With rigid-ion Morse (force field), we obtain for LiNbO3-type ZnSnO₃ (#161) a ΔE relative to Cm of -259.1 meV per atom.
Calculations on Pb₂Sn₄S₃Se₃ (#10) with MACE-MPA-0 (machine-learned potential) yield a bulk modulus B0 of 50 GPa.
Calculations on TiS₂ (#164) (-1.5% equibiaxial strain in (0001)) with DFT-PBEsol yield a near-Fermi-level density of states (DOS, window half-width ≈ 0.2 eV) of 0.218 states/eV per atom and a mean Fermi velocity ⟨vF⟩ of 3.889 10⁵ m/s.
Calculations on Ag₂Tl₂AsCl (#31) with DFT-PBE yield a near-Fermi-level density of states (DOS, window half-width ≈ 0.4 eV) of 0.131 states/eV per atom.
Calculations on Th₃Au₄ (#148) with DFT-PBEsol yield a near-Fermi-level density of states (DOS, window half-width ≈ 0.4 eV) of 0.954 states/eV per atom.
Calculations on GaAl₂F₉ (#123) with AM05 yield an average electron effective mass of 0.67 mₑ.
With DFT-PBEsol, we obtain for GaAlAsSb (P3m1) (at 4 GPa) an a of 4.081 Å, a lattice constant c of 26.95 Å, a density of 5.014 g/cm3 and a mean nearest-neighbor separation of 2.478 Å.
With DFT-PBEsol, we obtain for a sheet of TiBr2 (+2.4% uniaxial strain along a shortest lattice vector, other dimensions held) an energy relative to the unstrained structure of 4.133 meV per atom and a 2D uniaxial stress σ (positive in tension) of 1.673 N/m.
With DFT (r2SCAN), we obtain for Al₇P₃As₂Sb₂ (#160) an a of 4.048 Å, a lattice constant c of 69.72 Å, a density of 3.399 g/cm3, a mean nearest-neighbor separation of 2.437 Å, a smallest first-neighbour distance of phosphorus of 2.368 Å and a longest P–X distance (X = first-shell neighbor) of 2.444 Å.
Calculations on KAgBr2 (P-3m1) (+1.5% biaxial strain in the (0001) plane) with CHGNet 0.3.0 (machine-learned potential) yield an energy relative to the unstrained structure of 0.896 meV per atom and a ⟨σ∥⟩ (tension positive) of 0.295 GPa.
Experimentally, Pt3Fe (Pm-3m) has a volume of 14.42 Å³/atom (diffraction). With DFT-PBE, we obtain for L12 Pt3Fe (Pm-3m) (remark: not the ground state) an average volume per atom of 14.9 Å³ per atom.
With DFT-PBE, we obtain for NaAu2 (Fd-3m) (-0.5% biaxial strain in the (001) plane) a computed E_gap of 0.00 eV.
Calculations on MgCdZnO3 (Cm) (+1.5% biaxial strain in the (001) plane) with HSE06@PBE yield a computed E_gap of 2.30 eV.
When NiZn (Pm-3m) is measured, the volume is 12.30 Å³/atom (diffraction). With DFT-PBEsol, we obtain for β-NiZn (Pm-3m) an average volume per atom of 11.5 Å³ per atom.
Calculations on hexagonal Na₃Bi (#194) with PET-OMat-S (machine-learned potential) yield a bulk modulus B0 of 17 GPa.
With MACE-MPA-0+D3(BJ) (machine-learned potential), we obtain for Cu2ZnSnS4 (I-42m) (+1.6% uniaxial strain along [001]) an energy relative to the unstrained structure of 0.622 meV per atom and a uniaxial stress σ (positive in tension) of 0.635 GPa.
Calculations on LiLaZn₄Ge₄ (#99) (-3% axial strain in the [110] direction) with DFT-PBEsol yield a ⟨ε⊥⟩ of 0.980 %.
Experiment gives CuAlO2 (R-3m) a bulk modulus of 200 GPa (high-pressure X-ray diffraction). With DFT-PBE, we obtain for 3R-CuAlO₂ a bulk modulus B0 of 163 GPa.
With MACE-MPA-0 (machine-learned potential), we obtain for InScN2 (P3m1) a C44 of 53.40 GPa.
Calculations on AsPO₅ (#9) with PBE+D3(BJ) (remark: doubtful: it includes the strain energy of another functional's geometry) yield a formation energy per atom of -1.46 eV per atom.
With DFT (LDA), we obtain for cubic RuTe₂ (remark: doubtful: the gap is so narrow that the bands may be crossed or inverted) a computed Eg (direct) of 0.283 eV.
With r²SCAN+D3(BJ), we obtain for Al3B3N4As2 (P3m1) (at 3 GPa) a computed E_gap of 0.00 eV.
Calculations on SnGeO4 (R-3m) (on the lattice of SnSiO4) with DFT (r2SCAN) yield a mean nearest-neighbor separation of 1.713 Å and a ⟨dNN⟩ (Ge site, 4-fold coordination) of 1.668 Å.
Calculations on AuCrTe₂ (#164) (+2% equibiaxial strain in (112̄0)) with DFT-PBE yield an a of 4.361 Å, a lattice constant c of 6.019 Å, a density of 8.643 g/cm3, a mean nearest-neighbor separation of 2.848 Å, a smallest first-neighbour distance of tellurium of 2.803 Å and a longest Te–X distance (X = first-shell neighbor) of 3.041 Å.